Au₃Ba₄Ge₂₀ in Pm3̄n, No. 223 by MS2 -> unit-cell parameter a 10.747 angstrom [observed: a = 10.797 Å (clathrate type I, 298 K)]
Th3P4-type trizirconium tetranitride, based on the r2SCAN crystal structure by r²SCAN with independent particles and HSE06's gap, where absorption reaches 1 per μm -> theoretical optical band gap 2.52 eV [observed: band gap 1.6 eV (cubic Th3P4 type, direct; spectroscopy combined with theory, soft X-ray spectroscopy)]
S₁₁Ta₂Tl₄ in P1̄, No. 2 by DFT (r2SCAN) -> volume 26.8 Å³/atom [observed: volume 25.74 Å³/atom (diffraction)]
brownmillerite-type dicalcium ferrite by HSE06+D3 -> theoretical energy gap 3.23 eV
pyrite-type osmium diselenide by vdW-DF3-opt2 -> volume 17.9 Å³/atom [observed: volume 17.52 Å³/atom (diffraction)]
orthorhombic barium diiodide by revPBE+D3 -> unit-cell parameter a 8.807 angstrom, lattice constant b 5.280 angstrom, lattice constant c 10.637 angstrom [observed: a = 8.922, b = 5.304, c = 10.695 Å (diffraction, on the paper's own axes)]
szomolnokite (FeSO4·H2O) in C2/c by HSE06+D3 (remark: D3 may have made this false) -> unit-cell parameter a 6.923 angstrom, lattice constant b 7.626 angstrom, lattice constant c 7.595 angstrom, unit-cell angle β 116.29 degrees [observed: a = 7.086, b = 7.55 Å (295 K, synchrotron powder X-ray diffraction, on the paper's own axes)]
Nb in Im-3m by revTPSS -> incompressibility 182 GPa [observed: bulk modulus 170.3 GPa (bcc)]
CdSb in Pbca by PET-OMATPES (a learned potential that was trained on r²SCAN), at its own relaxed structure and not DFT's -> formation enthalpy -0.10 eV atom⁻¹ [observed: formation enthalpy -15.1 kJ/mol (298 K)]
rock-salt YN in Fm-3m by DFT (PBE) -> volume 14.8 Å³/atom [observed: volume 14.50 Å³/atom (diffraction)]
CdCsSe₃Tb in Cmcm, No. 63 by DFT (r2SCAN) -> lattice constant b 16.119 angstrom, lattice constant c 11.180 angstrom [observed: a = 4.261, b = 15.832, c = 11.11 Å (153 K, diffraction, on the paper's own axes)]
zircon-type neodymium orthovanadate by rVV10 -> volume 14.9 Å³/atom [observed: volume 14.39 Å³/atom (diffraction)]
vulcanite CuTe in Pmmn by r²SCAN+rVV10 -> formation enthalpy -0.07 eV atom⁻¹ [observed: formation enthalpy -23.19 kJ/mol, or -0.1202 eV/atom (powder, 298 K, high-speed emf)]
Pb₂Pd in I4/mcm, No. 140 by DFT (r2SCAN) -> unit-cell parameter a 6.928 angstrom, lattice constant c 5.908 angstrom [observed: a = 6.849, c = 5.833 Å (CuAl2 type, X-ray diffraction)]
CrNaO₆Si₂ pyroxene by DFT (PBE) -> volume 10.8 Å³/atom [observed: volume 10.46 Å³/atom (diffraction)]
rutile TiO2 in P42/mnm by HSE06+D3 -> theoretical min. direct gap 3.47 eV [observed: smallest direct gap 3.2 eV (rutile)]
bütschliite C₂CaK₂O₆ by DFT (PBEsol) -> incompressibility 49 GPa [observed: bulk modulus 46.9 GPa (single crystal, 295 K, single-crystal and powder synchrotron XRD in a diamond anvil cell)]
Si₂Th₃ in P4/mbm, No. 127 by revTPSS -> unit-cell parameter a 7.788 angstrom, lattice constant c 4.123 angstrom [observed: a = 7.841, c = 4.166 Å (tetragonal)]
rock-salt lithium chloride by r²SCANh (remark: without LO-TO splitting) -> highest Γ-point phonon frequency 192 cm-1 [observed: LiCl (Fm-3m): highest zone-centre phonon 201 cm⁻¹ (film, far-infrared transmission)]
D023 ZrAl3 in I4/mmm by PET-OMat (a learned potential that was trained on PBE), at its own relaxed structure and not DFT's -> formation enthalpy -0.47 eV atom⁻¹ [observed: formation enthalpy -206.4 kJ/mol (D023 tetragonal (tI16), 298 K, solution calorimetry in liquid Al)]
CsO₈Te₃Y in R3̄, No. 148 by SCAN -> unit-cell parameter a 7.326 angstrom, lattice constant c 29.064 angstrom [observed: a = 7.377, c = 28.933 Å (298 K, diffraction)]
bismuth oxyselenide (Bi₂O₂Se) in I4/mmm, No. 139 by r²SCAN+D4 -> formation enthalpy -1.10 eV atom⁻¹ [observed: formation enthalpy -438 kJ/mol (give or take 0.035, at 298 K, from decomposition pressures)]
CsH2PO4 in P21/m by PBE+D3 -> incompressibility 23 GPa
wurtzite cadmium(II) sulfide in P6₃mc, No. 186 by r²SCANh -> formation enthalpy -0.84 eV atom⁻¹ [observed: formation enthalpy -162 kJ/mol, or -0.84 eV/atom (α (hexagonal), 298 K)]
BaEr₂O₅Zn in Pnma, No. 62 by PBE0 -> unit-cell parameter a 12.219 angstrom, lattice constant b 5.657 angstrom, lattice constant c 7.015 angstrom [observed: a = 12.303, b = 5.697, c = 7.048 Å (diffraction, on the paper's own axes)]
R-phase BFO by optB88-vdW -> unit-cell parameter a 5.602 angstrom, lattice constant c 13.829 angstrom [observed: a = 5.579, c = 13.872 Å (rhombohedral, ceramic, traces of Bi2Fe4O9, XRD Rietveld refinement)]
BaGa2Si2O8 in C2/c by DFT (r2SCAN) -> static dielectric constant 7.9 [observed: BaGa2Si2O8 (phase not stated): static permittivity 7.6 (ceramic, microwave frequency)]
GdIn₃ in Pm3̄m, No. 221 by vdW-DF3-opt2 -> Gd spin moment 7.00 μB
PrScO3 in Pnma by DFT (PBEsol) (remark: of the electrons alone, at long wavelengths) -> optical index n 2.24, birefringence 0.0596 [observed: PrScO3 (Pnma): refractive index 2.15 (film, at 400 nm, ellipsometry)]
chalcopyrite cadmium germanium diarsenide, geometry from r2SCAN plus rVV10 nonlocal correlation by CAM-B3LYP -> theoretical min. direct gap 2.58 eV [observed: band gap 0.53 eV (0 K)]
face-centered cubic elemental silver by vdW-DF-cx -> speed of sound for longitudinal waves 3.90 km s⁻¹, shear wave velocity 1.80 km s⁻¹, Debye temp. 232 K [observed: longitudinal speed of sound 3.65 km/s (isotropic), transverse speed of sound 1.61 km/s (polycrystal, 295 K), Debye temperature 220 K (approximate value)]
BBr₃O₇Pb₇ in C2/c, No. 15 by SCAN -> volume 21.5 Å³/atom [observed: volume 21.17 Å³/atom (293 K, diffraction)]